We ran GLLB-SC on ordered In0.25Al0.75As (space group P3m1, trigonal) and found that its calculated smallest direct gap is 1.933 eV.
We ran HSE06 hybrid DFT on NaAg4Br5 (space group I4/mmm, tetragonal) and found that its calculated smallest direct gap is 3.594 eV.
When Mg2CdZnTe4 (space group Cm) (+1.5% uniaxial strain along [010]) is calculated with HSE06 hybrid DFT, the calculated smallest direct gap is 2.283 eV.
When RbO4Cl (space group I-42m, tetragonal) is calculated with r2SCAN meta-GGA, the calculated smallest direct gap is 6.548 eV.
We ran DD-r2SCANH on γ-CuBr (space group F-43m) (at 2 GPa) (remark: doubtful: differences from other cells or methods may come from unequal k-meshes, smearings or other settings) and found that its calculated smallest direct gap is 1.974 eV. Measurements on CuBr (cubic, F-43m) at ambient pressure find a band gap of 2.94 eV (293 K).
We ran GGA-PBEsol on Ca3PbF8 (space group Pm-3m, cubic) (+0.8% biaxial strain in the (001) plane) and found that its calculated smallest direct gap is 5.490 eV.
When ordered Ba0.75Ca0.25S (space group P4/mmm, tetragonal) (on the lattice of Ba3CaSe4) is calculated with mTASK, the calculated smallest direct gap is 4.408 eV.
When ordered Cs2PtSTe0.5Se0.5 (space group Cm, monoclinic) (at 6 GPa) is calculated with WC, the calculated smallest direct gap is 1.144 eV.
We ran HSE06 hybrid DFT on half-Heusler TiPtGe and found that its calculated smallest direct gap is 2.552 eV.
We ran r2SCAN meta-GGA on Ba2LaSbO6 (space group C2/m) (on the lattice of Ba2LaBiO6) and found that its calculated smallest direct gap is 4.419 eV.
We ran PBEsol+D3 on KO3Cl phase I and found that its calculated smallest direct gap is 5.684 eV. Experimentally, it has a band gap of 8.0 eV (reflection and photoemission yield spectra).
When Ge3TiO8 (space group Pmmm, orthorhombic) is calculated with DFT-LDA, the calculated smallest direct gap is 1.204 eV.
When zirconium disulfide (space group Fd-3m, cubic) is calculated with HSE06 hybrid DFT, the calculated smallest direct gap is 1.255 eV.
When K3Ta2PO9 (space group P-3m1) is calculated with GW (G₀W₀@HSE06), the calculated smallest direct gap is 4.525 eV.
When CdHOBr (space group P6_3mc, hexagonal) (+4.5% biaxial strain in the (0001) plane, other dimensions held) is calculated with AM05, the calculated smallest direct gap is 1.600 eV.
We ran TM on HfPtS2Se2 (space group C2/m) and found that its calculated smallest direct gap is 0.695 eV.